Stillinger-Weber (force field) gives HgCd4STe4 [R3m] (-0.8% biaxial strain in the (0001) plane) a volume per atom of 31.6 Å³ per atom. r²SCAN+D3(BJ) gives Al2CTe [I-42d] a volume per atom of 18.4 Å³ per atom. PET-MAD-S 1.6 (machine-learned potential) predicts that AgTeF6 [Fm-3m] has a volume per atom of 20.1 Å³ per atom. DFT (LDA) gives ZnRh5 [P4/mmm] ((001)-plane biaxial strain: +1.6%) a volume per atom of 13.4 Å³ per atom. r²SCAN+D3(BJ)-ATM gives Y2Ba2O5 [C2/m] a volume per atom of 17.2 Å³ per atom. DFT-HSE06 predicts that AlW2MoN4 [P3m1] has a volume per atom of 11.3 Å³ per atom. DFT (LDA) predicts that AuIrTi4 [P4/mmm] has a volume per atom of 15.4 Å³ per atom. DFT-r2SCAN predicts that Ti2K2F4BrCl3 [I4mm] has a volume per atom of 21.5 Å³ per atom. DFT-PBEsol gives Pb4S3O5 [P1] a volume per atom of 17.5 Å³ per atom. OFR2 predicts that NiRhHg2Mg2 [C2] has a volume per atom of 19.1 Å³ per atom. mBEEF gives TaSnSi2CGe3 [Cm] a volume per atom of 20.6 Å³ per atom. SevenNet-0 (machine-learned potential) predicts that ordered LiCaBr2.5Cl0.5 [P1] has a volume per atom of 28.4 Å³ per atom. DFT (LDA) gives ordered TlOCl0.5Br0.5 [Pmm2] a volume per atom of 21.2 Å³ per atom. BEEF-vdW predicts that Bi3Sb2Te [P-3m1] has a volume per atom of 34.2 Å³ per atom. PET-OMAD-S (machine-learned potential) predicts that L12 Cu3Pt (+3% [110] uniaxial strain) has a volume per atom of 12.4 Å³ per atom. DFT-PBEsol predicts that BeNa2GeSe4 [I-4] has a volume per atom of 23.7 Å³ per atom. DFT-HSE06 gives Cd2Sn2As2PSb [C2] a volume per atom of 29.1 Å³ per atom. DFT-PBEsol predicts that SnPb2MgTe2S2 [P2/m] has a volume per atom of 27.3 Å³ per atom. optB88-vdW predicts that Y2Sb [P4/nmm] has a volume per atom of 28.1 Å³ per atom. DFT-PBEsol gives Al2GaP2As [P3m1] (P = 1.5 GPa) a volume per atom of 20.8 Å³ per atom. DFT-PBEsol gives NaLiSe [P4/nmm] a volume per atom of 19.7 Å³ per atom. DFT-r2SCAN gives Co6MoTi [P4/mmm] a volume per atom of 11.2 Å³ per atom. DFT-PBEsol gives Au3AgBr3I [Cm] a volume per atom of 31.0 Å³ per atom. DFT-HSE06 gives CdCuAgGeSe3S [P1] a volume per atom of 24.1 Å³ per atom. DFT-r2SCAN predicts that ZrRb2Cl2I4 [C2/m] ((001)-plane biaxial strain: +1.5%) has a volume per atom of 39.7 Å³ per atom. DFT (LDA) predicts that SnSrK2Te4 [I-42m] has a volume per atom of 33.2 Å³ per atom. DFT-r2SCAN gives magnesium nitride [P-3m1] a volume per atom of 11.4 Å³ per atom. DFT-r2SCAN predicts that Cd3Be2Te5 [I-4m2] has a volume per atom of 29.8 Å³ per atom. DFT (LDA) gives SnHf2S5Te [P1] a volume per atom of 23.1 Å³ per atom. In experiments on NiZr2 (I4/mcm), the volume is 18.47 Å³/atom (diffraction). MACE-MPA-0 (machine-learned potential) predicts that C16 NiZr2 has a volume per atom of 18.7 Å³ per atom. DFT-PBEsol predicts that InRb2AsI6 [R3] (P = 1 GPa) has a volume per atom of 39.3 Å³ per atom. r²SCAN+SOC predicts that TiScP2 [R-3m] has a volume per atom of 17.0 Å³ per atom.